DFT results

compound  symmetry  case  functional  remark  result  measured
monoclinic Fe2CoPd3  P2/m, #10  -  GGA-PBEsol  -  net spin moment 1.5 μ_B/atom  -
monoclinic Au2GeO3  Cc, #9  -  r2SCAN meta-GGA  -  density 9.271 g/cm^3; average nearest-neighbor distance 1.841 Å; a-axis length 6.800 Å; unit cell dimension b 11.09 Å; length of lattice vector c 5.336 Å; conventional unit cell angle β 113.6 °  -
C9H5N  P-1  +1.5% biaxial strain in the (001) plane, other dimensions held  r2SCAN+D3(BJ)  doubtful: a control may not isolate what it is meant to, or may not be quite as described  hole conductivity effective mass (directional harmonic mean) 3.206 m_0; elastic strain energy 0.307 meV atom⁻¹; mean in-plane stress (negative in compression) 0.291 GPa  -
monoclinic C5H4N2S2  P2_1/m, #11  -  r2SCAN+D3(BJ)  -  volume 12 A^3/atom  -
hexagonal plutonium(III) fluoride  P6_3/mmc, #194  under uniaxial strain of +1.6% in the [11-20] direction  r2SCAN meta-GGA  -  highest spin magnetic moment among all atomic sites 4.992 μ_B  -
tetragonal Cs2IrCl4IBr  I4mm, #107  -  r2SCAN meta-GGA  -  a-axis length 7.801 Å; length of lattice vector c 9.607 Å; density 4.582 g/cm^3; average nearest-neighbor distance 2.694 Å  -
trigonal SrMg2Sb2O8  P-3, #147  -  r2SCAN meta-GGA  doubtful: two programs disagree under PBEsol  length of lattice vector c 8.033 Å; avg. NN distance at the Sb site (4 neighbors) 1.879 Å  -
monoclinic CsCr5Se8  C2/m, #12  -  GGA-PBEsol  -  volume 21 A^3/atom  -
monoclinic Cs2Hg2Te3  C2/m, #12  [100], [010] shear strain component = +3%  HSE06 hybrid DFT  -  calculated minimum direct energy gap 0.975 eV; elastic strain energy 0.924 meV atom⁻¹; τ_shear 0.223 GPa  -
rhombohedral MnPt2Al4  R-3m, #166  -  DFT-LDA  -  volume 14 A^3/atom  -
tetragonal Ru4IrPdGe2  P-4m2, #115  -  r2SCAN meta-GGA  -  average DOS within approximately ±0.2 eV of the Fermi level 0.529 states/eV per atom  -
hexagonal LuIrAl  P-62m, #189  -  r2SCAN+SOC  -  calculated band gap 0.0 eV  -
24R-carborundum  -  -  GGA-PBEsol  -  volume 10 A^3/atom  volume = 10.37 Å³/atom (24-layer polytype, diffraction)
Ag2SnSSe2  Cmc21  +3.38% shear strain between [010] and [100]  GGA-PBEsol  -  elastic strain energy 1.120 meV atom⁻¹; τ_shear 0.412 GPa  -
SrMoO3  Imma  -  rev-vdW-DF2  doubtful  average DOS within approximately ±0.2 eV of the Fermi level 0.395 states/eV per atom  -
tetragonal Tl8Al  I4/mmm, #139  -  HSE06 hybrid DFT  -  average DOS within approximately ±0.2 eV of the Fermi level 0.424 states/eV per atom  -
CoSn  C2/m  -  SG4  -  average DOS within approximately ±0.2 eV of the Fermi level 0.772 states/eV per atom  -
monoclinic Sc3As2Se  C2/c, #15  -  r2SCAN meta-GGA  -  calculated band gap 0.0 eV  -
Sn4GeTe5  I4/mmm  +3% uniaxial strain along [001]  GGA-PBEsol  -  elastic strain energy 9.982 meV atom⁻¹; uniaxial stress σ (positive in tension) 3.371 GPa  -
tetragonal BaLaN  P4/nmm, #129  -  DFT-LDA  -  calculated band gap 0.0 eV  -
orthorhombic CrPd2  Fmmm, #69  -  r2SCAN meta-GGA  -  net spin moment 0.0 μ_B/atom  -
rhombohedral Li2SiWO6  R-3, #148  ordered, space group R-3, 100% unlike pairs  TASK  -  conduction-band effective mass 1.52 m_0  -
tetragonal FeCo2Ga3  P4/mmm, #123  (001)-plane biaxial strain: +3%, cell clamped out of plane  GGA-PBEsol  -  average nearest-neighbor distance 2.503 Å; minimum first-shell coordination distance d_min of Fe 2.501 Å; longest center-to-vertex distance in the Fe coordination polyhedron 2.501 Å  -
hexagonal Fe3Sn2Ge  P6/mmm, #191  up-up-down spin configuration  DFT-LDA  doubtful  net spin moment 0.2 μ_B/atom  -
tetragonal Tl2MnSiTe4  I-42m, #121  -  SevenNet-l3i5 (machine-learned potential)  -  formation energy per atom -0.2 eV atom⁻¹  -
wurtz-stannite AgCd2GaS4  -  -  PBEsol+D3(BJ)  -  calculated band gap 1.1 eV  optical gap = 2.15 eV (orthorhombic, 300 K)
tetragonal NiAu6Al  P4/mmm, #123  -  r2SCAN meta-GGA  -  average DOS within approximately ±0.4 eV of the Fermi level 0.450 states/eV per atom  -
trigonal ZrSn3S7Te  P3m1, #156  -  HSE06 hybrid DFT  -  calculated band gap 0.0 eV  -
rhombohedral Y6WO12  R-3, #148  -  r2SCAN+rVV10  -  calculated minimum direct energy gap 3.508 eV  -
tetragonal CsK2InBr4  I4/mmm, #139  P = 2 GPa  r2SCAN meta-GGA  -  hole conductivity effective mass (directional harmonic mean) 0.403 m_0  -
tetragonal AuSn  P4/mmm, #123  -  rSCAN  -  volume 22 A^3/atom  AuSn (P63/mmc): volume = 22.35 Å³/atom (diffraction)
Mg2CdZnTe4  I-42m  -  PBEsol+D3(BJ)  -  calculated minimum direct energy gap 1.593 eV  -